Calculated properties

| crystal | symmetry | system | functional | result | lab value |
|---|---|---|---|---|---|
| rhombohedral Fe<sub>6</sub>Ba<sub>2</sub>O<sub>11</sub> | R3 | - | r2SCAN+U | volumetric mass density 4.80 g/cm3; ΔE vs. competing phases 6 meV atom⁻¹ | - |
| tetragonal RbBr<sub>2</sub>F | P4/mmm | - | GW (G0W0@r2SCAN) | computed E<sub>g</sub> 4.3 eV | - |
| LaBiOS2 | P4/nmm | - | r2SCAN+rVV10 | computed E<sub>g</sub> 1.0 eV | band gap = 1.0 eV (tetragonal layered, CeOBiS2 type, powder, diffuse reflectance) |
| Al2V3Mo7O18 | P3 | - | r2SCAN+U | largest atom-resolved magnetic moment 1.71 μ_B; saturation magnetization 0.04 T; E(lowest non-FM order) − E(FM) -207 meV per magnetic atom | - |
| SrCa2Br6 | R-3 | - | evGW0 from r2SCAN | evGW0 direct band gap 7.50 eV | - |
| monoclinic RuSr<sub>2</sub>BaO<sub>6</sub> | P2<sub>1</sub> | - | r²SCAN | transport spin polarization for the optimal current direction 0.0 %; largest altermagnetic splitting between spin-up and spin-down bands 0.00 eV; avg. altermagnetic splitting ΔE<sub>avg</sub> 0.000 eV; energy by which the lowest altermagnetic ordering is favored over its best non-AM competitor -24.3 meV per magnetic atom | - |
| tetragonal Cu<sub>2</sub>AsO<sub>4</sub> | I-42m | - | r²SCAN | bulk modulus B<sub>0</sub> 79 GPa | - |
| monoclinic NbIrSr<sub>2</sub>O<sub>6</sub> | P2<sub>1</sub>/m | - | r²SCAN | atomic volume 13 Å^3/atom | - |
| tetragonal FeRb<sub>2</sub>Cl<sub>6</sub> | I4/mmm | - | GGA-PBE | net magnetic moment μ 0.4 μ_B/atom | - |
| Mn2FeF6 | Pnnm | - | r2SCAN+U | largest atom-resolved magnetic moment 4.24 μ_B; saturation magnetization 0.00 T; E(lowest non-FM order) − E(FM) -20.4 meV per magnetic atom | - |
| Co2UO6 | P-31m | - | r2SCAN+U | volumetric mass density 8.04 g/cm3; ΔE vs. competing phases 44 meV atom⁻¹ | - |
| orthorhombic Li<sub>2</sub>Ge<sub>2</sub>O<sub>5</sub> | Ccc2 | - | r²SCAN | atomic volume 13 Å^3/atom | - |
| tetragonal Gd<sub>4</sub>GeO<sub>4</sub> | I4/m | - | r²SCAN | net magnetic moment μ 0.0 μ_B/atom | - |
| rhombohedral Zr<sub>6</sub>MnI<sub>12</sub> | R-3 | - | r2SCAN+U+rVV10 | formation energy from the elements -0.9 eV atom⁻¹ | - |
| tetragonal Ni<sub>4</sub>Si<sub>7</sub>B<sub>2</sub> | P-42m | - | GGA-PBE | volumetric mass density 4.56 g/cm3; ΔE vs. competing phases 208 meV atom⁻¹; atomization energy per atom 5.00 eV atom⁻¹; DOS(E<sub>F</sub>) 0.25 per eV per atom | - |
| trigonal RhPtLiF<sub>6</sub> | P-31c | - | r²SCAN | largest atom-resolved magnetic moment 1.30 μ_B; saturation magnetization 0.00 T; E(lowest non-FM order) − E(FM) -23 meV per magnetic atom | - |
| Rb2HgNiCl6 | C2/m | - | r2SCAN+rVV10 | net magnetic moment μ 0.0 μ_B/atom | - |
| orthorhombic NiMo<sub>3</sub>B<sub>3</sub> | Cmcm | - | r²SCAN | atomic volume 10 Å^3/atom | - |
| orthorhombic Ni<sub>4</sub>B<sub>3</sub> | - | - | r²SCAN | formation energy from the elements -0.3 eV atom⁻¹ | formation enthalpy = -179.1 kJ/mol (orthorhombic, 298 K) |
| orthorhombic BaGeOS<sub>2</sub> | P2<sub>1</sub>2<sub>1</sub>2<sub>1</sub> | - | GGA-PBE | net magnetic moment μ 0.0 μ_B/atom | - |
| monoclinic FeBrF | P2<sub>1</sub>/c | - | r2SCAN+rVV10 | net magnetic moment μ 0.0 μ_B/atom | - |
| cubic Cu<sub>3</sub>CaGe<sub>4</sub>O<sub>12</sub> | Im-3 | - | r²SCAN | net magnetic moment μ 0.1 μ_B/atom | - |
| Cs7Co7O16 | P-4 | element: Cs | the filling of voids (a learned potential's choice of filling) | cesium atoms accommodated per host formula unit 1 | - |
| monoclinic HgSi<sub>2</sub>O<sub>4</sub>Cl<sub>2</sub> | P2<sub>1</sub>/m | - | r2SCAN+rVV10 | bulk modulus B<sub>0</sub> 42 GPa | - |
| Lu3InO6 | R3 | - | r²SCAN | volumetric mass density 9.11 g/cm3; ΔE vs. competing phases 51 meV atom⁻¹; atomization energy per atom 6.55 eV atom⁻¹ | - |
| Ra2GdWO6 | I4/mmm | - | r2SCAN+U | computed smallest direct band-gap energy E<sub>g</sub>,dir 0.93 eV | - |
| CsPbBi | Imm2 | - | HSE06 with spin-orbit coupling | computed E<sub>g</sub> 0.7 eV | - |
| cubic Mn<sub>3</sub>Ni<sub>2</sub>O<sub>8</sub> | P4<sub>3</sub>32 | - | r2SCAN+U | volumetric mass density 5.09 g/cm3; ΔE vs. competing phases 101 meV atom⁻¹ | - |
| monoclinic BeAs<sub>2</sub> | C2/c | - | r2SCAN+rVV10 | formation energy from the elements -0.2 eV atom⁻¹ | - |
| orthorhombic CuYBaTe<sub>3</sub> | Cmcm | - | r2SCAN+rVV10 | volumetric mass density 6.03 g/cm3; ΔE vs. competing phases -34 meV atom⁻¹; atomization energy per atom 4.52 eV atom⁻¹ | - |
| orthorhombic LuSBr | Pmmn | - | GGA-PBE | net magnetic moment μ 0.0 μ_B/atom | - |
| ilmenite-type MgGeO3 | R-3 | - | PBE0 | atomic volume 10 Å^3/atom | volume = 9.67 Å³/atom (diffraction) |